Calculated properties

PBE+D3(BJ) run on NbPt2S2Te4 (space group P3m1), +1% biaxial strain in the (0001) plane finished: lattice strain Δd/d0 of the (0001) planes = -1.348 %
PBEsol run on SiPH6F, sheet finished: electron band mass = 0.48 m_e
PET-MAD-S 1.6 (machine-learned potential) run on Sr3Nb2O8 (space group No. 166) (remark: without LO-TO splitting) finished: highest Γ-point phonon frequency = 861 cm-1
LDA+SOC run on NaInCl4 (space group No. 156) finished: electron band mass = 0.27 m_e
PBEsol run on BaHg2Si2Se7 (space group No. 7), (001) biaxial strain, ε∥ = +3%, ε⊥ = 0 finished: electron band mass = 0.32 m_e
PBEsol run on ZrS (space group No. 129), ε_biax = +1% in the (100) plane finished: mean atomic volume = 17.4 Å3/atom; vs measured: unstrained ZrS (P4/nmm): volume 19.88 Å³/atom (diffraction)
PBEsol run on ordered Hg0.5Zn0.5O (space group No. 160) finished: softest optical mode frequency at q = 0 (negative if unstable) = 24.82 cm-1
PBE run on Ti2PtS3Se3, two-dimensional crystal finished: theoretical VBM–CBM gap = 0.15 eV
MACE-MPA-0 (machine-learned potential) run on ordered Ta0.25Nb0.75N (space group No. 44) finished: mean atomic volume = 10.9 Å3/atom
HSE06@PBE run on Mg2CdZn3O6 (space group No. 156), ε_biax = +1% in the (0001) plane finished: theoretical minimum direct energy gap = 1.938 eV
LDA run on h-BN (space group P63/mmc), +2% uniaxial strain along [11-20] finished: electron band mass = 0.52 m_e
PBEsol run on WGeSi (space group No. 63), ε_biax = +2% in the (010) plane finished: theoretical VBM–CBM gap = 0.00 eV
r²SCAN+D3(BJ) run on Sn3GeS4Se4 (space group No. 164) finished: enthalpy of formation = -0.40 eV/atom
PBEsol run on NbMoCN (space group No. 156), P3m1 ordering, 62% unlike pairs finished: D(E) averaged from about 0.4 eV below to about 0.4 eV above EF = 0.367 states/eV per atom
PBEsol+D3 run on BaB2S4 (space group No. 9) finished: hole effective mass (harmonic mean over directions) = 1.251 m_e
PBEsol run on ScAlN2 (space group P3m1), -1.2% uniaxial strain along [11-20] finished: mean atomic volume = 12.2 Å3/atom